First-principles data

| crystal | space group | case | method | V/N [Å^3/atom] | lab value |
|---|---|---|---|---|---|
| Pb3O4 | Pbam | - | LDA | 15.8 | Pb3O4 (P42/mbc): volume = 18.20 Å³/atom (293 K, diffraction) |
| AuBa2In3 | No. 8 | at 8 GPa | r2SCAN | 26.5 | - |
| Cu2Ga2ScY | No. 164 | at 3 GPa | LDA | 16.4 | - |
| Cs5CuSbAs | R3m | - | r2SCAN | 41.9 | - |
| O4SiSn | No. 1 | - | PBEsol | 19.2 | - |
| CaLaMg2 | No. 225 | - | r²SCAN+D4 | 31.2 | - |
| Au2BaSiTe4 | No. 23 | - | LC-ωPBE | 33.1 | - |
| NbSi | No. 198 | - | WC | 15.8 | - |
| CdPb3Se6Sn2 | No. 38 | - | PBEsol | 26.9 | - |
| Sc2RuNi | P4/mmm | at 5 GPa | SevenNet-0 (machine-learned potential) | 15.8 | - |
| AlAs3In3Sb | No. 160 | - | PBEsol | 28.4 | - |
| Au3Pd | No. 25 | - | PET-OMat-S (machine-learned potential) | 17.3 | - |